At the HSE06 hybrid DFT level, cubic MgHg3Se4 (No. 215) shows an E_form of -0.58 eV/atom. According to r2SCAN meta-GGA, the (100) surface of tetragonal TaW7 (No. 123) has a surface formation energy of 3.47 J/m^2. According to r2SCAN meta-GGA, the (10-12) surface of hexagonal V3C (No. 182) has a surface formation energy of 3.06 J/m^2. At the the study of a defect (r2SCAN+rVV10, against HSE06's band edges) level, a Sb atom occupying a Te lattice site in trigonal Mg5Te4Se (No. 156) shows a formation energy of the defect with the Fermi level at mid-gap, under growth conditions that favour it of 1.11 eV. At the r2SCAN meta-GGA level, Ag in an interstitial position in orthorhombic HfZr2N4 (No. 63) shows an effective volume of one added silver atom of 16.2 Å3 and a change in the cell's net magnetic moment due to a single silver interstitial of 0.00 μ_B. According to r2SCAN meta-GGA, RhTi15S32 (R3m) has a volumetric mass density of 3.27 g cm⁻³, a ΔE vs. competing phases of 31 meV/atom, an E_coh per atom of 4.96 eV/atom and a total DOS at the Fermi energy of 0.18 per eV per atom. At the r2SCAN meta-GGA level, the (130) surface of Zr5NiSb9 (P4/n) (no spin) shows a surface formation energy of 0.94 J/m^2. At the r2SCAN+rVV10 level, tetragonal LaAuO (No. 129) shows a G of 18 GPa and a tensile modulus of 51 GPa. According to r2SCAN meta-GGA, monoclinic Fe4Al3Si (No. 12) has a B_0 of 106 GPa. At the r2SCAN meta-GGA level, orthorhombic YAl2 (No. 65) shows a calculated band-gap energy of 0.00 eV. As measured, YAl2 (Fd-3m) has a band gap of 0 eV (a metal, no gap). At the r2SCAN meta-GGA level, triclinic Zr3Mn2Ni4 (No. 2) shows a largest atomic magnetic moment of 3.18 μ_B, a μ_0M_s of 0.46 T, an absolute value of the spin polarization at E_F of 20 % and an energy advantage of parallel spin alignment over the best alternative arrangement of 16 meV per magnetic atom. According to r2SCAN meta-GGA, MgSO4 (Cmcm) has a cell volume per atom of 11.0 Å3/atom. Experiment gives MgSO4 (Cmcm) a volume of 10.96 Å³/atom (4 K, diffraction). According to DD-r2SCANH with spin-orbit coupling, tetragonal Ca3Ta2O8 (No. 88) has a lowest direct band-to-band transition energy minus band gap in DD-r2SCANH of 0.04 eV. At the r2SCAN+rVV10 level, stannite CuZn2GaSe4 (I-42m) shows a calculated band-gap energy of 1.07 eV. At the HSE06 hybrid DFT level, tetragonal Sr3Er2O5Cl2 (No. 139) (remark: 4f levels left out) shows a calculated minimum vertical gap between the valence and conduction bands of 4.87 eV. At the r2SCAN meta-GGA level, monoclinic SrP2 (No. 14) shows a net magnetic moment μ of 0.00 μB per atom.